DFT results

r2SCAN shifted to the HSE06 gap run on Rb4Mo5O15(SeO3)2·2H2O [C2, no. 5] finished: static index of refraction (electronic only) = 1.89, electronic part of the relative permittivity (ε_el) = 3.57, real refractive index (589 nm) = 1.94, optical birefringence (λ → ∞) = 0.064, birefringence Δn at 589 nm = 0.067, V-number = 24
DFT (r2SCAN) run on Pd3BiP [Imma, no. 74] finished: interband contribution to ε_2 at 3 eV = 13, interband contribution to ε_2 at 5 eV = 6.8
r2SCAN shifted to the HSE06 gap run on LaMoN3 [C2/c] finished: index of refraction at 30° to the a-axis for a wavelength of 589 nm = 2.76, RI at 589 nm (along b) = 2.84, refractive index at 589 nm at 48° to the c axis = 3.07
r2SCAN+rVV10 run on AgBiIn4Se8 [R3m, no. 160] finished: small-sphere absorption in water over the 400–700 nm range = 5.1 μm²/μm³, small-sphere absorption in water over the 700–1350 nm range = 1.1 μm²/μm³
r2SCAN+U run on Ba2LaCu3O6 [P4/mmm, no. 123] finished: ΔH_f = -2.2 eV per atom
DFT (r2SCAN) run on hexagonal dilithium peroxide [P6_3/mmc, no. 194] finished: G-modulus = 57.3 GPa, Young's modulus E = 139 GPa, Poisson ratio = 0.21, calculated density = 2.39 g cm⁻³, B = 81.0 GPa, elastic anisotropy index Aᵁ = 0.51 [measured: density 2.31 g/cm³ (hexagonal, 298 K), bulk modulus 94.77 GPa (powder, synchrotron XRD in a diamond anvil cell to 57 GPa)]
DFT (r2SCAN) run on Pd9AuSn2 [P4/mmm, no. 123] finished: small-sphere absorption in water over the 400–700 nm range = 17 μm²/μm³, small-sphere absorption in water over the 700–1350 nm range = 4.2 μm²/μm³
DFT (r2SCAN) run on NbCoPt2 [P4/mmm] finished: DOS at E_F = 0.50 per eV per atom
r2SCAN+rVV10 run on C36H28N2NiO2 [P-1] finished: electron DOS effective mass = 6.8 m_0, effective density of states at the conduction band edge at 300 K = 4.4e+20 cm^-3, energy separation to the next conduction band = 0.05 eV, valence-band hole effective mass = 8.4 m_0, hole DOS effective mass = 9.4 m_0, effective DOS N_v (T = 300 K) = 7.2e+20 cm^-3
r2SCAN shifted to the HSE06 gap run on Pb2HgO2BrCl [Cm, no. 8] finished: E_onset (direct absorption, α = 1/μm) = 3.58 eV, calculated onset energy in excess of the band gap E_g = 0.33 eV, E_onset (direct absorption, α = 10/μm) = 4.05 eV, α_direct at λ = 589 nm = 0.00 per μm, ideal PCE at 0.5 μm absorber thickness (direct transitions only) = 0.9 %
DFT (r2SCAN) run on CeY2PuSe4 [P2/m, no. 10] finished: mean atomic volume = 25 Å3/atom
r2SCAN+rVV10 run on Pb2ReF8 [P-1, no. 2] finished: effective electron mass at 23° to the [111] direction = 11 m_0, effective electron mass at 3° to the [10−1] direction = 24 m_0